trigonal PbZnS2 in P3m1, No. 156; r²SCAN; volume: 26.2 Å³ per atom
W7Mo in P-4m2, -1.5% uniaxial strain along [110]; r²SCAN; volume: 16.1 Å³ per atom
lepidocrocite (HFeO2) in Cmcm; r²SCAN (remark: not the ground state; doubtful: the cell's symmetry or starting geometry may have kept it from a lower structure); volume: 8.8 Å³ per atom [observed: volume 9.26 Å³/atom (diffraction)]
tetragonal WO3 in P4/nmm, No. 129; PBEsol; volume: 13.9 Å³ per atom [observed: volume 13.83 Å³/atom (diffraction)]
hexagonal LiVNBr in P-6m2, No. 187, under 4 GPa; PBE+D3(BJ); volume: 11.8 Å³ per atom
hexagonal Gd8CoHg3 in P6_3mc, No. 186; PBE+U; volume: 27.8 Å³ per atom
NdAuCd in P63/mmc; PBEsol; volume: 22.5 Å³ per atom
cubic perovskite SrTiO3; PBEsol; volume: 11.8 Å³ per atom [observed: volume 11.91 Å³/atom (diffraction)]